Simulation summary

According to GGA-PBEsol, PtHfSi2 (Pmn21) has a D_calc of 11.73 g/cm3, a mean nearest-neighbor separation of 2.573 Å, a unit cell dimension a of 4.080 Å, a lattice parameter b of 5.692 Å, a unit-cell parameter c of 5.240 Å and a Hf-site bond length averaged over the 10 nearest neighbours of 2.845 Å.
At the GGA-PBEsol level, NbVSe4 (P21/c) (ferromagnetic) shows an E_f of -0.65 eV/atom.
At the LDA level, Ga3Mg (Pm-3m) shows an electronic density of states near the Fermi level (within about 0.2 eV) of 0.347 states/eV per atom and a Fermi velocity averaged over the Fermi surface of 12.85 10⁵ m/s.
At the GGA-PBEsol level, PdSrBaO3 (Imm2) (same cell size and shape as BaSrCuO3) shows a mean nearest-neighbor separation of 2.174 Å and a Pd-site bond length averaged over the 4 nearest neighbours of 2.025 Å.
According to r²SCAN, Hf7ZrSi8 (Pmmm) (at 8 GPa) has a unit cell dimension a of 3.814 Å, a lattice parameter b of 7.575 Å, a unit-cell parameter c of 9.105 Å, a D_calc of 9.880 g/cm3, a mean nearest-neighbor separation of 2.685 Å and a shortest Zr–neighbor distance in the first coordination shell of 2.697 Å.
According to PBE+D3(BJ), SnSi4C5 (I-4m2) has an electron effective mass of 0.30 m0.
At the GGA-PBE level, NbAlC2 (P63mc) shows a C13 of 100.9 GPa, a C33 of 252.2 GPa, a C44 of 52.76 GPa, a ν (Hill average) of 0.323, a polycrystalline longitudinal elastic wave velocity vl of 7.396 km s⁻¹ and an isotropic aggregate VS of 3.785 km s⁻¹.
According to PET-MAD-S 1.6+D3(BJ) (machine-learned potential), Al4PAs2Sb (Cm) has a lowest zone-center optical phonon frequency (negative if imaginary) of 64.82 1/cm.
At the SevenNet-l3i5 (machine-learned potential) level, Cu5AgPt2 (Cmmm) (-1.5% biaxial strain parallel to (010)) shows an energy relative to the unstrained structure of 3.478 meV atom⁻¹ and a mean in-plane stress σ∥ (positive = tensile) of -2.820 GPa.
At the GGA-PBE level, wurtzite InSb shows an average volume per atom of 36.5 Å^3/atom. When InSb (F-43m) is measured, the volume is 33.85 Å³/atom (diffraction).
At the GGA-PBEsol level, Al2RbKGe2O8 (P3) ((0001) biaxial strain, ε∥ = +3%, ε⊥ = 0) shows an energy relative to the unstrained structure of 8.963 meV atom⁻¹ and a mean in-plane stress σ∥ (positive = tensile) of 3.119 GPa.
According to r2SCAN+rVV10, PbCoH3 (Cmcm) (remark: doubtful) has a largest local spin magnetic moment μ_spin of 1.018 μ_B.
At the r2SCAN+rVV10 level, AlN (F-43m) shows an average volume per atom of 10.4 Å^3/atom. In experiments on AlN (P63mc), the volume is 10.43 Å³/atom (diffraction).
At the GGA-PBEsol level, AlNi6Pd (P4/mmm) shows a unit cell dimension a of 3.562 Å, a unit-cell parameter c of 7.069 Å, a D_calc of 8.991 g/cm3 and a mean nearest-neighbor separation of 2.486 Å.
According to r2SCAN+rVV10, Ga3AlP4 (R3m) (at 4.5 GPa) has an electron effective mass of 0.39 m0.
According to PBE0@PBE, Pb2RbI5 (I4/mcm) (at 2 GPa) has a computed lowest direct bandgap of 3.229 eV.
At the GGA-PBEsol level, GaInSeTe (Cm) (-1% biaxial strain parallel to (100)) shows a distance from gallium to the furthest atom in its first coordination sphere of 2.977 Å and a lattice strain Δd/d0 of the (100) planes of 0.769 %.
According to LAK, NbRuBa2O6 (P4/mmm) (+2% [110] uniaxial strain) has a net magnetization of 0.11 μB per atom.
According to GGA-PBE, Sr2RbCsCl6 (Amm2) (+1% biaxial strain parallel to (001)) has a computed VBM–CBM gap of 5.19 eV.
According to r²SCAN, wurtzite HgTe (P63mc) (+2.4% biaxial strain parallel to (11-20)) (remark: without LO-TO splitting) has a top zone-centre optical mode of 126 1/cm. Experiment gives HgTe (zinc blende, F-43m) a highest zone-centre phonon of 116 cm⁻¹ (film, 1.5 K, resonant Raman scattering).
At the LAK level, AuPb2Sn2 (Ccc2) shows a computed VBM–CBM gap of 0.00 eV.
According to GGA-PBEsol, HgNaSb (P63/mmc) (remark: doubtful) has a C44 of 6.33 GPa, a ν (Hill average) of 0.293, a polycrystalline longitudinal elastic wave velocity vl of 2.589 km s⁻¹, an isotropic aggregate VS of 1.399 km s⁻¹ and a Debye temperature ΘD from the average sound velocity of 152.2 K.
At the GGA-PBE level, LaF3 (Pnma) (+1% [100] uniaxial strain, lateral dimensions fixed) shows a mean nearest-neighbor separation of 2.469 Å, a shortest La–neighbor distance in the first coordination shell of 2.464 Å and a distance from lanthanum to the furthest atom in its first coordination sphere of 2.556 Å.
According to rVV10, MoWSe2Te2 (P3m1) (+2.25% biaxial strain parallel to (0001)) has a lattice strain Δd/d0 of the (0001) planes of -1.177 %.
According to GGA-PBEsol, Ti2CaBaO6 (R3m) has an electron effective mass of 0.95 m0.
At the revTPSS level, PbTiBa2O6 (Fm-3m) shows an electron effective mass of 0.36 m0.
At the MACE-MPA-0 (machine-learned potential) level, Ti4S7Te (R3m) shows a lowest zone-center optical phonon frequency (negative if imaginary) of 73.88 1/cm.
According to GGA-PBEsol, HgCs2Se (P4/mmm) (67% unlike-species pairs, P4/mmm ordering) has a total-energy difference E − E(ordered Fm-3m) of 88.79 meV atom⁻¹.
According to GGA-PBEsol, a free-standing 2D crystal of FeRuCSe (same cell size and shape as RuFeCTe) has a work function Φ of 4.83 eV.
According to GGA-PBE, Cu3PrC2 (P6/mmm) has an average volume per atom of 12.1 Å^3/atom.
According to PBE+D3(BJ), AlBSb2 (Amm2) has an electronic density of states near the Fermi level (within about 0.4 eV) of 0.384 states/eV per atom.
At the PBE+D3(BJ) level, MoWS3Te (P3m1) (-1.5% biaxial strain parallel to (0001)) shows a mh* (harmonic average over directions) of 1.007 m0, an energy relative to the unstrained structure of 7.324 meV atom⁻¹ and a mean in-plane stress σ∥ (positive = tensile) of -4.114 GPa.